DFT results

crystal, symmetry, case, theory, remark, result, experiment
(1 1 0)-oriented orthorhombic CCr3Ga surface, "Cmcm, no. 63", 10.9 Å film, DFT (PBEsol), doubtful, density of states within about 0.2 eV of the Fermi energy 0.937 states/eV per atom, -
(10-10)-oriented hexagonal AlCoHf surface, "P-62m, no. 189", 5.9 Å film, DFT-LDA, doubtful, density of states within about 0.2 eV of the Fermi energy 0.878 states/eV per atom, -
(1 0 1)-oriented tetragonal N2TeU2 surface, "I4/mmm, no. 139", 3.7 Å film, PBEsol+SOC, -, density of states within about 0.2 eV of the Fermi energy 2.159 states/eV per atom; highest spin magnetic moment among all atomic sites 1.538 μB; magnitude of the largest atomic orbital magnetic moment 2.642 μB, -
(0 0 1)-oriented orthorhombic NiRu2 surface, "Cmcm, no. 63", 10.5 Å film, r2SCAN meta-GGA, -, density of states within about 0.2 eV of the Fermi energy 1.167 states/eV per atom, -
hexagonal PdSnZr, "P6_3/mmc, no. 194", -, vdW-DF, -, density of states within about 0.2 eV of the Fermi energy 0.697 states/eV per atom, -
HfCu4Zn4, I4/mmm, "(110) surface, 11.9 Å film", N12, -, density of states within about 0.2 eV of the Fermi energy 0.446 states/eV per atom, -
(1 0 0)-oriented orthorhombic SrZn3 surface, "Pmmn, no. 59", 6.4 Å film, HSE06 hybrid DFT, -, density of states within about 0.2 eV of the Fermi energy 0.438 states/eV per atom, -
tetragonal AuPSr, "I4_1md, no. 109", -, SG4, -, density of states within about 0.2 eV of the Fermi energy 0.273 states/eV per atom, -
Heusler Ag2InY, -, -, HISS, -, density of states within about 0.2 eV of the Fermi energy 0.265 states/eV per atom; mean carrier speed at the Fermi energy 8.712 10⁵ m/s, -
(0 0 1)-oriented orthorhombic GeNiZr surface, "Pnma, no. 62", 7.3 Å film, HSE06 hybrid DFT, -, density of states within about 0.2 eV of the Fermi energy 0.451 states/eV per atom, -
Pd2SnY, -, "slab cut parallel to the (110) plane, about 7 Å thick, with Au for the outermost Pd", HSE06 hybrid DFT, -, density of states within about 0.2 eV of the Fermi energy 0.330 states/eV per atom, -
(1 0 0)-oriented tetragonal MgPSn surface, "P4/nmm, no. 129", 17.5 Å film, HSE06 hybrid DFT, -, density of states within about 0.2 eV of the Fermi energy 0.152 states/eV per atom, -
(11-20)-oriented hexagonal AgBaBi surface, "P-6m2, no. 187", 9.7 Å film, DFT (PBEsol), -, density of states within about 0.2 eV of the Fermi energy 0.139 states/eV per atom, -
Co4Fe, -, "slab cut parallel to the (0001) plane, about 8 Å thick ({111} on the underlying cubic axes), with Pt for the outermost Co", WC, -, density of states within about 0.2 eV of the Fermi energy 0.845 states/eV per atom; spin polarisation in the vicinity of the Fermi level -50.90 %; highest spin magnetic moment among all atomic sites 2.628 μB, -
(1 1 0)-oriented tetragonal AlAuTa2 surface, "P4/mmm, no. 123", 4.0 Å film, HSE06 hybrid DFT, -, density of states within about 0.2 eV of the Fermi energy 0.363 states/eV per atom, -
IrRh2Pt, R-3m, "(10-10) surface, 7.8 Å film", HSE06 hybrid DFT, -, density of states within about 0.2 eV of the Fermi energy 0.919 states/eV per atom, -
Ru2NiAl2, I4mm, "(110) surface, 8.3 Å film", r2SCAN meta-GGA, -, density of states within about 0.2 eV of the Fermi energy 0.899 states/eV per atom, -
SiSn, Fmmm, "(001) surface, 11.0 Å film, hydrogen-capped", DFT (PBEsol), -, density of states within about 0.2 eV of the Fermi energy 0.049 states/eV per atom; E_surf with the bulk solid and H2 molecules as reference states 0.736 J/m^2, -
(1 0 1)-oriented tetragonal Mo4Nb5W surface, "P4/mmm, no. 123", 9.4 Å film, DFT (PBEsol), -, density of states within about 0.2 eV of the Fermi energy 0.933 states/eV per atom, -
Mg2ScPd, F-43m, -, r2SCAN+rVV10, -, density of states within about 0.2 eV of the Fermi energy 0.762 states/eV per atom; mean carrier speed at the Fermi energy 3.923 10⁵ m/s, -
(1 1 0)-oriented orthorhombic Ni4P2Sr surface, "Cmmm, no. 65", 14.9 Å film, WC, -, density of states within about 0.2 eV of the Fermi energy 0.844 states/eV per atom, -
YFeIrSi2, I-4m2, -, DFT (PBEsol), -, density of states within about 0.2 eV of the Fermi energy 0.465 states/eV per atom; shear modulus (VRH average) 100.2 GPa; aggregate Young's modulus Y (VRH) 251.8 GPa; C11 294.7 GPa; C12 119.0 GPa; C13 111.0 GPa, -
(1 0 0)-oriented tetragonal La5SSe4 surface, "I4/mmm, no. 139", 6.3 Å film, HSE06 hybrid DFT, doubtful, density of states within about 0.2 eV of the Fermi energy 0.404 states/eV per atom, -
(1 1 0)-oriented cubic Ag2InZr surface, "Fm-3m, no. 225", 9.5 Å film, HSE06 hybrid DFT, -, density of states within about 0.2 eV of the Fermi energy 0.525 states/eV per atom, -
(1 0 1)-oriented tetragonal GeHf4Si surface, "P4/mcc, no. 124", 10.2 Å film, TM, -, density of states within about 0.2 eV of the Fermi energy 0.632 states/eV per atom, -
TiTa2Ru4Al, P4/mmm, "(110) surface, 4.4 Å film", HSEsol, -, density of states within about 0.2 eV of the Fermi energy 0.482 states/eV per atom, -
(1 0 0)-oriented monoclinic S5Sc5Si surface, "C2/m, no. 12", 11.0 Å film, r2SCAN meta-GGA, -, density of states within about 0.2 eV of the Fermi energy 0.337 states/eV per atom, -
Ba3Ag5, -, "(110) film, about 9 Å thick", HSE06 hybrid DFT, -, density of states within about 0.2 eV of the Fermi energy 0.500 states/eV per atom, -
tetragonal PTeU, "I4/mmm, no. 139", -, rVV10, -, density of states within about 0.2 eV of the Fermi energy 1.625 states/eV per atom; spin polarisation in the vicinity of the Fermi level 70.77 %; highest spin magnetic moment among all atomic sites 1.410 μB, "ordered moment = 1.44 μB (for U, 4.2 K, neutron powder diffraction)"
tetragonal CaCoGe2Mn, "I-4m2, no. 119", -, DFT-LDA, -, density of states within about 0.2 eV of the Fermi energy 0.689 states/eV per atom; spin polarisation in the vicinity of the Fermi level -40.74 %; highest spin magnetic moment among all atomic sites 2.134 μB, -
(1 0 0)-oriented monoclinic Mg3Rh2Zn4 surface, "C2/m, no. 12", 12.5 Å film, DFT (PBEsol), -, density of states within about 0.2 eV of the Fermi energy 0.346 states/eV per atom, -
(10-10)-oriented trigonal CuHf2Zn6 surface, "P-3m1, no. 164", 9.2 Å film, r2SCAN+D3(BJ)-ATM+SOC, -, density of states within about 0.2 eV of the Fermi energy 0.564 states/eV per atom, -